DFT-PBE gives SnGe2C2 (R3m) a cell volume per atom of 15.8 A^3/atom.
MACE-MPA-0 (machine-learned potential) predicts that PdAu2In intermetallic (P3m1) (at 8 GPa) has a cell volume per atom of 17.5 A^3/atom.
PET-OMat-S (machine-learned potential) predicts that Si2GeSn (P3m1) (+1.5% uniaxial strain along [11-20]) has a cell volume per atom of 25.0 A^3/atom.
DFT-r2SCAN gives titanium dioxide (anatase) a cell volume per atom of 11.5 A^3/atom. Experimentally, it has a volume of 11.17 Å³/atom (diffraction).
DFT-PBE gives Cd6SSe5 (P3m1) a cell volume per atom of 29.2 A^3/atom.
PET-MAD-S 1.6 (machine-learned potential) gives ordered Cd0.5Zn0.5Cl2 (I-4) a cell volume per atom of 28.4 A^3/atom.
PET-OMat-S (machine-learned potential) predicts that Ti4HfC2N3 (R3m) (-0.5% biaxial strain in the (0001) plane) has a cell volume per atom of 10.3 A^3/atom.
MACE-MPA-0 (machine-learned potential) gives W5Mo2N7 (tungsten molybdenum nitride) (P-6m2) (at 2 GPa) a cell volume per atom of 9.8 A^3/atom.
MACE-MPA-0 (machine-learned potential) gives FeGe2 (iron digermanide) (P4/mmm) a cell volume per atom of 14.5 A^3/atom.
vdW-DF predicts that fergusonite yttrium niobate (C2/c) (+1.5% uniaxial strain along [001]) (remark: doubtful: this method may have relaxed the cell to another structure than the given one) has a cell volume per atom of 13.1 A^3/atom. Measurements on unstrained YNbO4 (C2/c) find a volume of 12.36 Å³/atom (diffraction).
MACE-MPA-0 (machine-learned potential) gives ZnNiSSe (Cm) a cell volume per atom of 19.7 A^3/atom.
MACE-MPA-0 (machine-learned potential) predicts that orthorhombic SRO has a cell volume per atom of 12.5 A^3/atom. In the lab, it shows a volume of 12.08 Å³/atom (diffraction).